DFT results

compound, symmetry, system, theory, remark, result, expt.
Zr₆FeTeS, P6̄, -, DFT (LDA), doubtful: it includes the strain energy of another functional's geometry, heat of formation -0.8 eV atom⁻¹, -
Si₆Ge₅Sn, Cm, -, DFT-PBE, doubtful: the gap is so narrow that the bands may be inverted, hole effective mass (harmonic mean over directions) 0.108 m_0, -
TaNbO₄, Pmmm, -1.2% strain applied along the [010] axis, DFT-PBEsol, doubtful, elastic strain energy 2.504 meV atom⁻¹, -
HfSSe, -, "freestanding sheet, biaxially strained in plane by +1%", HSE06@PBE, doubtful, electron affinity 4.5 eV, -
chalcopyrite MgSiAs2, I-42d, -, DFT-PBE, -, density 3.486 g/cm³; mean nearest-neighbor separation 2.449 angstrom; length of lattice vector a 5.967 angstrom; c-axis length 10.82 angstrom; ⟨d⟩ from the Mg site to its 4 NNs 2.638 angstrom, "a = 5.908, c = 10.6 Å"
rock-salt titanium nitride, -, -1% strain applied along the [001] axis, PET-OMat-S (machine-learned potential), -, lowest ω_opt(Γ) (< 0 if imaginary) 479.9 cm-1, -
cubic zinc sulfide, -, -, DFT-PBEsol, -, density 4.205 g/cm³; mean nearest-neighbor separation 2.321 angstrom; length of lattice vector a 5.359 angstrom; ⟨d⟩ from the Zn site to its 4 NNs 2.321 angstrom, "density = 4.09 g/cm³ (β, 300 K), a = 5.43 Å (zinc blende)"
In5Ga3, C2/m, -, DFT-PBEsol, -, heat of formation 0.0 eV atom⁻¹, -
Al₂B₃N₃P₂, Cm, at p = 15 GPa, DFT-PBE, -, calculated energy gap 0.5 eV, -
HfZr2N3, C2/m, C2/m order, DFT-r2SCAN, doubtful: it includes the strain energy of another functional's geometry, configurational energy (Immm ordering taken as zero) -3.103 meV atom⁻¹, -
FeNiBi₂, Cmmm, -, MACE-MPA-0 (machine-learned potential), without LO-TO splitting, top zone-centre optical mode 171 cm-1, -
Ba₃Ti₂SnO₉, Amm2, -, WC, -, calculated energy gap 2.3 eV, -
Ag12Sn3Sb, Pmm2, +0.5% uniaxial strain along [100], DFT-PBEsol, -, "DOS within ~0.4 eV of E_F 0.253 states/eV per atom; elastic strain energy 0.137 meV atom⁻¹; σ (uniaxial, tension positive) 0.422 GPa", -
TiSO₅, Pnma, "+3% shear, axes [100] and [001]", DFT-PBE, doubtful, average electron effective mass 1.14 m_0, -
AlBN₂, P3m1, -, SCAN, -, calculated energy gap 4.8 eV, -
In₃GaS₄, P3m1, -, DFT (LDA), -, calculated lowest direct bandgap 0.493 eV, -
MgZn₂O₃, P3m1, (0001) in-plane biaxial strain of -2%, HSE06@PBE, -, calculated energy gap 3.1 eV, "MgZn2O3 (alloy, P63mc): band gap = 3.99 eV (film, optical transmission)"
KCsClI, P4/mmm, at p = 2 GPa, DFT-PBEsol, -, volume 40 Å³/atom, -
WMo₂S₆, -, "freestanding sheet, biaxially strained in plane by +1.2%", DFT-HSE06, -, electron affinity 4.4 eV, -
Cd₂SSe, R3m, -, GLLB-SC, -, calculated lowest direct bandgap 1.681 eV, -
Ga₃AlN₃Sb, Pmm2, -, DFT-PBEsol, -, heat of formation -0.5 eV atom⁻¹, -
Al₃NPSb, Cm, -, DFT-PBEsol, -, volume 18 Å³/atom, -
AgAl, P-6m2, +0.8% biaxial strain in the (0001) plane, DFT-PBEsol, -, volume 16 Å³/atom, unstrained AgAl (R-3m): volume = 17.18 Å³/atom (diffraction)
CoNi4Cu5, P-6m2, -2.25% biaxial strain in the (0001) plane, DFT-r2SCAN, doubtful, DOS within ~0.2 eV of E_F 1.008 states/eV per atom, -